First-principles data

According to r2SCAN, Fe₄Ge₇Sc₄ (space group I4/mmm) has a largest atomic moment of 2.34 μB, a magnetisation of 0.00 T, a size of the spin polarisation at Fermi level of 0.00 % and a lead of parallel spins over the best other order of -41 meV per magnetic atom.

In experiments on Co2FeSi (Fm-3m), the ordered moment is 2.6 μB (L2_1 full Heusler, for Fe, 300 K, XMCD at L2) and the saturation magnetisation is 1.546 T (bulk). At the r2SCAN level, Heusler Co₂FeSi shows a largest atomic moment of 3.10 μB, a magnetisation of 1.59 T, a size of the spin polarisation at Fermi level of 70 % and a lead of parallel spins over the best other order of 183.7 meV per magnetic atom.

At the r2SCAN level, Fe₃MnZr₂ (space group P6₃/mmc) shows a largest atomic moment of 3.05 μB, a magnetisation of 0.93 T, a size of the spin polarisation at Fermi level of 3 % and a lead of parallel spins over the best other order of 57 meV per magnetic atom.

At the r2SCAN level, Al₂BFe₂Y (space group P4/mmm) shows a largest atomic moment of 1.80 μB, a magnetisation of 0.00 T, a size of the spin polarisation at Fermi level of 0.00 % and a lead of parallel spins over the best other order of -59 meV per magnetic atom.

In the lab, O3RbU (Pm-3m) shows an ordered moment of 0.2 μB (for U, low-temperature neutron powder diffraction). At the r2SCAN level, perovskite O₃RbU shows a largest atomic moment of 0.93 μB, a magnetisation of 0.00 T and a lead of parallel spins over the best other order of -15 meV per magnetic atom.

According to r2SCAN, Co5Sn7 (space group I4mm) has a largest atomic moment of 0.86 μB, a magnetisation of 0.00 T, a size of the spin polarisation at Fermi level of 0.00 % and a lead of parallel spins over the best other order of -19 meV per magnetic atom.

According to r2SCAN+U+rVV10, K₆Li₂MnW₆O₂₄·12H₂O (space group R-3m) (remark: the magnetic order is undecided) has a largest atomic moment of 2.70 μB, a magnetisation of 0.04 T and a lead of parallel spins over the best other order of 0.0 meV per magnetic atom.

At the r2SCAN level, Fe₄LaSb₁₂ (space group Im-3) shows a largest atomic moment of 1.13 μB, a magnetisation of 0.00 T, a size of the spin polarisation at Fermi level of 0.00 % and a lead of parallel spins over the best other order of -16 meV per magnetic atom.

Experiment gives BaIrO3 (9R, C2/m) a saturation moment per atom of 0.006 μB (single crystal, weak ferromagnetism, approximate, below Tc). At the r2SCAN level, BaIrO₃ (space group C2/c) shows a largest atomic moment of 0.64 μB, a magnetisation of 0.17 T, a size of the spin polarisation at Fermi level of 76 % and a lead of parallel spins over the best other order of 7 meV per magnetic atom.

At the r2SCAN level, GdB (space group R-3m) shows a largest atomic moment of 7.22 μB, a magnetisation of 2.62 T, a size of the spin polarisation at Fermi level of 33 % and a lead of parallel spins over the best other order of 15 meV per magnetic atom.

Experimentally, FeO (Fm-3m) has an ordered moment of 4.03 μB (for Fe, for the composition Fe₀.₉₉O, at 8 K, by neutron diffraction, on a powder). According to r2SCAN+U, FeO (space group I4/mmm) has a largest atomic moment of 3.37 μB, a magnetisation of 0.00 T and a lead of parallel spins over the best other order of -59 meV per magnetic atom.

At the r2SCAN level, BFeSi (space group C2/m) shows a largest atomic moment of 1.08 μB, a magnetisation of 0.00 T, a size of the spin polarisation at Fermi level of 0.00 % and a lead of parallel spins over the best other order of -43 meV per magnetic atom.